DFT results

Sr$_{3}$Ni$_{2}$Ga$_{3}$ (space group C2/m), (20-1) face, treated as non-magnetic / r2SCAN / surface energy 0.73 J/m^2
Ba$_{4}$Ga$_{4}$SnSe$_{12}$ (space group P-42$_{1}$c) / r²SCAN+rVV10 / mean atomic volume 28.8 A^3/atom [experiment: volume = 28.69 Å³/atom (153 K, diffraction)]
Ba$_{3}$W$_{2}$O$_{9}$ (space group R-3c) / r2SCAN / mean atomic volume 14.9 A^3/atom [experiment: volume = 14.80 Å³/atom (diffraction)]
Ta$_{2}$VOs (space group Fm-3m) / r2SCAN (remark: the magnetic order is undecided) / magnetic moment 0.00 μB/atom
RuRh$_{2}$ (space group I4/mmm), (103) face / r2SCAN / surface energy 2.45 J/m^2
Tl24SrHg7Br40 (space group I-4m2) / HSEsol / mean atomic volume 32.0 A^3/atom
GdInO$_{3}$ (space group P6$_{3}$cm), interstitial Cu / r2SCAN (remark: may include the filling of a band) / binding energy (BE) of one additional Cu atom -3.19 eV
Sr$_{2}$Bi$_{2}$S$_{5}$ (space group P-3m1) / r²SCAN+rVV10 / density 5.22 g/cc / formation energy ΔE$_{cp}$ relative to the most competing phases 57 meV atom⁻¹ / cohesive energy of the solid 4.00 eV/atom
Hf$_{4}$N$_{5}$ (space group C2/m), (101) face / r2SCAN / surface energy 1.58 J/m^2
Hf$_{3}$SiC (space group Cmcm), isolated Zn impurity / r2SCAN / Zn solution enthalpy 0.06 eV / Zn solution enthalpy at saturation 0.25 eV / volume change per Zn solute atom 2.3 Å3
BaCaHf$_{7}$O$_{16}$ (space group R3), (2-1-13) face / r2SCAN / surface energy 1.01 J/m^2
NiAl$_{15}$W$_{8}$O$_{48}$ (space group C2) / HSE06 (remark: the magnetic order is undecided) / magnetic moment 0.01 μB/atom
chalcopyrite MgGeAs$_{2}$ / r²SCANh / calculated lowest direct bandgap 1.72 eV / calculated band-gap energy (incl. SOC) 1.66 eV / density 4.19 g/cc / formation energy ΔE$_{cp}$ relative to the most competing phases 5 meV atom⁻¹
Hf$_{2}$Ni$_{2}$Pd (space group I4/mmm), (110) face, treated as non-magnetic / r2SCAN / E$_{vac}$ − E$_{F}$ 4.06 eV
KAgTe (space group P4/nmm) / r²SCAN+rVV10 / density 5.11 g/cc / formation energy ΔE$_{cp}$ relative to the most competing phases 15 meV atom⁻¹ / cohesive energy of the solid 2.93 eV/atom
Ca$_{4}$Bi$_{2}$O (space group I4/mmm), (001) face / r²SCAN+rVV10 / surface energy 0.53 J/m^2
CuHg2GaTe4 (space group I-42m) / r²SCAN+rVV10 / G 18 GPa / Young's modulus 49 GPa
CoAl$_{5}$ (space group I4/mcm), (110) face, treated as non-magnetic / r2SCAN / surface energy 1.28 J/m^2
Hf8Zr2NiSb5 (space group I422) / r2SCAN / mean atomic volume 20.8 A^3/atom
CaTa$_{2}$O$_{6}$ (space group Pm-3), (111) face / r2SCAN / surface energy 1.29 J/m^2
hP12-WB$_{2}$ (space group P6$_{3}$/mmc) / r2SCAN / E$_{f}$ -0.33 eV/atom
MgCd3O4 (space group P-43m) / a search for surface states (r²SCAN) / calculated extension of empty surface states into the gap from the conduction band edge 0.00 eV / calculated in-gap extent of occupied surface states above the bulk VBM 0.26 eV / calculated total in-gap energy width of surface states 0.26 eV
Cu3NiO6 (space group Cmmm) / r2SCAN / mean atomic volume 9.7 A^3/atom
ordered Ge$_{0.5}$Si$_{0.5}$O$_{2}$ (space group Cmmm) / r2SCAN / G 183 GPa / Young's modulus 452 GPa